DFT results

DFT-PBEsol run on tetragonal Fe5Co4Mn intermetallic in P4/mmm (remark: doubtful) finished: lattice parameter c = 14.02 angstrom
DFT-PBEsol run on tetragonal manganomanganic oxide in I4_1/amd, under biaxial strain of -1% in the (100) plane (remark: not the ground state) finished: lattice parameter c = 9.266 angstrom, ρ = 4.969 g/cm3, nearest-neighbor distance averaged over all atoms = 1.939 angstrom, min. O–1NN distance = 1.927 angstrom, first-shell O bond distance (max.) = 1.998 angstrom, perpendicular strain ε⊥ along the (100) normal = 0.686 %; vs experiment: unstrained Mn3O4 (hausmannite (alpha), I41/amd): density = 4.84 g/cm³; unstrained Mn3O4 (tetragonal spinel, I41/amd): c = 9.44 Å (298 K, pseudocubic spinel cell)
DFT-PBEsol run on Gd2AuSn4 in P-4m2, +1.2% uniaxial strain along [100] finished: lattice parameter c = 8.967 angstrom, ρ = 9.150 g/cm3, nearest-neighbor distance averaged over all atoms = 2.950 angstrom, min. Gd–1NN distance = 2.977 angstrom, first-shell Gd bond distance (max.) = 3.678 angstrom, mean strain normal to the load axis = -0.454 %
DFT-PBE run on ScGaAl2N4 in P4mm, -1% uniaxial strain along [100] finished: lattice parameter c = 8.466 angstrom, ρ = 4.851 g/cm3, nearest-neighbor distance averaged over all atoms = 2.027 angstrom, min. Ga–1NN distance = 2.056 angstrom, first-shell Ga bond distance (max.) = 2.320 angstrom, mean strain normal to the load axis = 0.192 %
DFT-PBE run on CuPt-ordered GaAs0.5Sb0.5 in R3m (remark: doubtful) finished: lattice parameter c = 20.78 angstrom
DFT-PBE run on beta-silver bismuth diselenide, under biaxial strain of -2.4% in the (11-20) plane finished: lattice parameter c = 19.39 angstrom, ρ = 7.989 g/cm3, nearest-neighbor distance averaged over all atoms = 2.822 angstrom, min. Bi–1NN distance = 2.951 angstrom, first-shell Bi bond distance (max.) = 2.983 angstrom, perpendicular strain ε⊥ along the (11-20) normal = 2.528 %; vs experiment: unstrained AgBiSe2 (P-3m1): density = 7.95 g/cm³ (300 K, X-ray density); unstrained AgBiSe2 (R-3m): a = 4.165, c = 19.793 Å (diffraction)
DFT-PBEsol run on γ-CuTi-type AgTi, ε_[100] = -0.75%, uniaxial finished: lattice parameter c = 8.069 angstrom, ρ = 7.828 g/cm3, nearest-neighbor distance averaged over all atoms = 2.807 angstrom, min. Ti–1NN distance = 2.763 angstrom, first-shell Ti bond distance (max.) = 2.894 angstrom, mean strain normal to the load axis = 0.206 %; vs experiment: unstrained AgTi (γCuTi type (B11), P4/nmm): a = 2.9, c = 8.15 Å (converted to the accepted unit cell)
DFT-r2SCAN run on Sn7Si in P3m1, -0.75% biaxial strain in the (10-10) plane finished: lattice parameter c = 14.78 angstrom, ρ = 5.422 g/cm3, nearest-neighbor distance averaged over all atoms = 2.735 angstrom, min. Sn–1NN distance = 2.592 angstrom, first-shell Sn bond distance (max.) = 2.846 angstrom, perpendicular strain ε⊥ along the (10-10) normal = 0.436 %
DFT-PBEsol run on MnFe4B2P in I4/mcm, -4.5% biaxial strain in the (100) plane finished: lattice parameter c = 9.654 angstrom, ρ = 7.746 g/cm3, nearest-neighbor distance averaged over all atoms = 2.018 angstrom, min. Mn–1NN distance = 2.059 angstrom, first-shell Mn bond distance (max.) = 2.261 angstrom, perpendicular strain ε⊥ along the (100) normal = 4.954 %
DFT-PBE run on Cs2SnICl5 in I4mm, +3% biaxial strain in the (100) plane finished: lattice parameter c = 10.98 angstrom, ρ = 3.277 g/cm3, nearest-neighbor distance averaged over all atoms = 2.841 angstrom, min. Cl–1NN distance = 2.470 angstrom, first-shell Cl bond distance (max.) = 2.492 angstrom, perpendicular strain ε⊥ along the (100) normal = -1.731 %
DFT-PBEsol run on rhombohedral cerium strontium lead oxide (Ce2SrPbO6) in R3, under biaxial strain of -2% in the (11-20) plane finished: lattice parameter c = 14.72 angstrom, ρ = 7.069 g/cm3, nearest-neighbor distance averaged over all atoms = 2.270 angstrom, min. Ce–1NN distance = 2.187 angstrom, first-shell Ce bond distance (max.) = 2.285 angstrom, perpendicular strain ε⊥ along the (11-20) normal = 1.887 %
DFT-PBEsol run on La2Ru3Pt3B4 in P6/mmm, -1% biaxial strain in the (10-10) plane finished: lattice parameter c = 5.821 angstrom, ρ = 12.28 g/cm3, nearest-neighbor distance averaged over all atoms = 2.287 angstrom, min. La–1NN distance = 2.818 angstrom, first-shell La bond distance (max.) = 3.336 angstrom, perpendicular strain ε⊥ along the (10-10) normal = 1.093 %